Simulation summary

When an atomically thin sheet of GeCrTe₃ is calculated with HSEsol, the largest spin moment on one atom is 3.366 μB.

We ran LDA on an atomically thin sheet of manganese phosphorus trisulfide (MnPS₃) (#12) (N = 2 layers) (remark: not the ground state) and found that its largest spin moment on one atom is 4.181 μB.

We ran PBE on N substituting for O (next to 2 Nb) in TaNbO5 (P2/m) (1 in 20) (remark: doubtful) and found that its largest spin moment on one atom is 0.461 μB.

We ran LDA on pyrophanite (manganese(II) titanate) (#148) and found that its largest spin moment on one atom is 4.571 μB. As measured, it has an ordered moment of 4.529 μB (for Mn, 5 K, neutron powder diffraction).

We ran PBE on a neutral H interstitial in LuScSi2O7 (C2) (33-atom cell) and found that its largest spin moment on one atom is 0.279 μB.

We ran rev-vdW-DF2 on a sheet of MnBi2Te4 (R-3m) (2 layers) and found that its largest spin moment on one atom is 4.163 μB.

When nitrogen substituting for sulfur (site 7 of 7) in Sn₄S₇Se (#6) (1 in every 14 substituted) is calculated with PBE+D3(BJ), the largest spin moment on one atom is 0.492 μB.

We ran LDA on CaMnAsBi (#119) (+3% biaxial strain in the (001) plane, indexed on the ordered cell) and found that its largest spin moment on one atom is 3.546 μB.

When nitrogen substituting for oxygen (site 3 of 4) in Ge₃SiO₈ (#10) (3.12% N doping) is calculated with PBE (remark: doubtful), the largest spin moment on one atom is 0.564 μB.

When corundum vanadium(III) oxide (#167) is calculated with PBEsol, the largest spin moment on one atom is 0.805 μB. Measurements on V2O3 (R-3c) find an ordered moment of 1.2 μB (for V).

When cubic Laves phase cerium dialuminide is calculated with PBEsol, the largest spin moment on one atom is 0.605 μB. Experiment gives it an ordered moment of 0.63 μB (for Ce, average ordered moment, modulated structure).

When MnCoNi₂ (110) (#47) (8.3 Å thick film) is calculated with PBE, the largest spin moment on one atom is 3.684 μB.

We ran LDA on Hf₄S₅ClSe₂ (#156) (dopants on mutually distant sites) and found that its largest spin moment on one atom is 0.001 μB.

We ran r2SCAN on a (110) film of CdO (about 9 Å thick, with Ni for the outermost Cd) and found that its largest spin moment on one atom is 1.546 μB.

We ran PBE on Ca₆MnN₅ (#193) and found that its largest spin moment on one atom is 1.806 μB.

We ran HSE06 on K2NiF4-type Sr₂VO₄ (001) (12.6 Å thick film) and found that its largest spin moment on one atom is 0.805 μB.